When SnPtS4 (P-3m1) is calculated with r²SCAN+rVV10, the calculated energy gap is 1.1 eV.
We ran GGA-PBE on Ta2MoC3 (P-3m1) and found that its calculated energy gap is 0.0 eV.
When TaMg (Pm-3m) is calculated with r²SCAN, the calculated energy gap is 0.0 eV.
When BaSeO4 (F-43m) (at 7.5 GPa) is calculated with WC, the calculated energy gap is 3.5 eV.
We ran HSE06 on LuAgSe2 (P2_12_12_1) and found that its calculated energy gap is 2.1 eV.
When YScInN3 (P3m1) is calculated with GGA-PBE, the calculated energy gap is 1.2 eV.
When Th2Si (I4/mcm) is calculated with GGA-PBEsol, the calculated energy gap is 0.0 eV.
When Mg3ZnO4 (P4/mmm) is calculated with r²SCAN, the calculated energy gap is 3.4 eV.
We ran HSE06@PBE on hexagonal CdSe and found that its calculated energy gap is 1.3 eV. In the lab, CdSe (P63mc) shows a band gap of 1.7 eV (300 K).
We ran HSE06 on Hf2ZrTiO8 (P2/m) (+0.5% uniaxial strain along [001]) and found that its calculated energy gap is 3.9 eV.
We ran PBE0 on 3C-SiC (+2.4% [001] uniaxial strain, lateral dimensions fixed) and found that its calculated energy gap is 2.9 eV. In the lab, unstrained SiC (3C, F-43m) shows a band gap of 2.39 eV.
We ran r²SCAN on WGe (Pmma) and found that its calculated energy gap is 0.0 eV.
When Heusler LiAg2In (Fm-3m) (+1% uniaxial strain along [111]) is calculated with WC, the calculated energy gap is 0.0 eV.
We ran LDA on BaScInSi2 (Cmmm) ((001) in-plane biaxial strain of -1.2%) and found that its calculated energy gap is 0.0 eV.
We ran PBE+D3(BJ) on BiTaSe4 (P2/m) and found that its calculated energy gap is 0.0 eV.
We ran GGA-PBEsol on InB3N2As2 (R3m) (under 16 GPa) and found that its calculated energy gap is 0.0 eV.
When ordered ZnSe0.25Te0.75 (R3m) (+0.75% strain applied along the [0001] axis) is calculated with GGA-PBE, the calculated energy gap is 0.6 eV.
When SrZnVO4 (I4mm) is calculated with HSE06, the calculated energy gap is 0.0 eV.
When rock-salt LaP (Fm-3m) (-2.4% biaxial strain in the (001) plane) is calculated with PBE0, the calculated energy gap is 0.0 eV.
When HfGeSi2O8 (Imm2) is calculated with vdW-DF-cx, the calculated energy gap is 2.8 eV.
When CuPt-ordered In0.5Ga0.5P is calculated with HSE06@PBE, the calculated energy gap is 1.2 eV. When it is measured, the band gap is 1.85 eV (CuPt-ordered, 298 K, ordered alloy, smallest gap observed).
We ran GGA-PBE on SnGe4Si (P3m1) (-2.25% biaxial strain in the (11-20) plane) and found that its calculated energy gap is 0.0 eV.
We ran HSE06 on ordered Sn0.25Ge0.75 (P-3m1) (+1.6% biaxial strain in (0001), no Poisson relaxation) (remark: doubtful: the step to a band edge, which was taken from another method's bands, may not hold here) and found that its calculated energy gap is 0.0 eV.
We ran GGA-PBE on ordered Sn0.2Si0.8C (R3m) (under 12 GPa) and found that its calculated energy gap is 0.9 eV.
We ran WC on a nanosheet of YCl3 and found that its calculated energy gap is 5.1 eV.
We ran GGA-PBEsol on Ag2AuBi (F-43m) and found that its calculated energy gap is 0.0 eV.
When monoclinic K2SnCl6 is calculated with r²SCAN, the calculated energy gap is 3.4 eV.
When YAlN2 (P4/mmm) is calculated with PW91, the calculated energy gap is 0.3 eV.
When ordered Mg0.5Zn0.5O (P-6m2) is calculated with HSE06@PBE, the calculated energy gap is 3.0 eV. In experiments on Mg0.5Zn0.5O (alloy, P63mc), the band gap is 4.5 eV (film).
When ordered In0.5Ga0.25Al0.25As (R3m) (-0.75% strain applied along the [0001] axis) is calculated with LDA, the calculated energy gap is 0.0 eV.
We ran rev-vdW-DF2 on MoReS2Se2 (P-6m2) ((0001) in-plane biaxial strain of +1%) and found that its calculated energy gap is 0.0 eV.
When PtNi3Ge2Si2 (Pm) ((001) in-plane biaxial strain of +4.5%) is calculated with RPBE, the calculated energy gap is 0.0 eV.